At the hybrid DFT (HSE06) level, Ru2LaSi2N (space group I4/mmm) (uniaxial strain ∥ [110]: -1.5%) shows a computed band gap of 0.00 eV.
According to B3LYP+SOC, NaLiGeF6 (space group P312) has a computed band gap of 9.00 eV.
At the DFT (LDA) level, Sb2SSe2 (space group C2/m) shows a computed band gap of 0.31 eV. Measurements on Sb2SSe2 (alloy, Pnma) find a band gap of 1.25 eV (nanostructure, optical absorption).
At the hybrid DFT (HSE06) level, La3CAs (space group Pm-3m) (in the La3CSb lattice) shows a computed band gap of 0.00 eV.
At the DFT (r2SCAN) level, Y3MgS (space group Pm-3m) shows a computed band gap of 0.00 eV.
According to hybrid DFT (HSE06), CrWSi2C4 (space group P3m1) has a computed band gap of 0.00 eV.
According to HISS, Sn2PtLaSi (space group I4mm) has a computed band gap of 0.00 eV.
According to hybrid DFT (HSE06), 15R-ZnS has a computed band gap of 3.44 eV. In the lab, ZnS (sphalerite, F-43m) shows a band gap of 3.54 eV (298 K).
According to MS1, BiCu2LiS4 (space group I-42m) (+1.5% biaxial (001) strain at constant perpendicular cell length) has a computed band gap of 0.00 eV.
At the DD-RSH-CAM level, TaK7O6 (space group R3) shows a computed band gap of 5.29 eV.
At the hybrid DFT (HSE06) level, Ga3AuBa (space group I4mm) shows a computed band gap of 0.00 eV.
According to TPSS, ZrHfSc4N4 (space group C2/m) has a computed band gap of 0.00 eV.
At the SG4 level, Zn2SeTe (space group R3m) shows a computed band gap of 0.55 eV. As measured, ZnSe0.5Te0.5 (alloy, F-43m) has a band gap of 2.12 eV.
According to HLE17, TaSi4C3Ge2 (space group Cm) has a computed band gap of 0.00 eV.
At the HISS level, Ti5Cu3 (space group P-4m2) shows a computed band gap of 0.00 eV.
According to PBEsol+D3(BJ), AlInPAs (space group Pmm2) (in the InGaPAs lattice) has a computed band gap of 0.81 eV.
According to CAM-B3LYP+SOC, Ti2In2O7 (space group C2/m) (-3% biaxial (001) strain at constant perpendicular cell length) has a computed band gap of 8.24 eV.
At the MGGAC level, Sb2O5 (space group Fdd2) (under biaxial strain of +2% in the (001) plane) shows a computed band gap of 1.77 eV. In the lab, Sb2O5 (phase not stated) shows a band gap of 3.0 eV (anodic passive film on the metal).
At the hybrid DFT (HSE06) level, AlPtAuMg (space group F-43m) shows a computed band gap of 0.00 eV.
According to HSEsol, RhRuP (space group F-43m) has a computed band gap of 0.00 eV.
According to HSEsol, Ga6InAs5Sb2 (space group Imm2) (under biaxial strain of +2% in the (001) plane) has a computed band gap of 0.52 eV.
According to DFT (LDA), YAlO3 (space group P21/m) has a computed band gap of 4.41 eV.
According to DFT-PBEsol, zircon-type VBiO4 (uniaxial strain ∥ [001]: +1.5%) has a computed band gap of 2.48 eV.
According to r2SCAN+D3(BJ), SnK2Se3 (space group P-1) (-1.5% biaxial (001) strain at constant perpendicular cell length) has a computed band gap of 2.14 eV.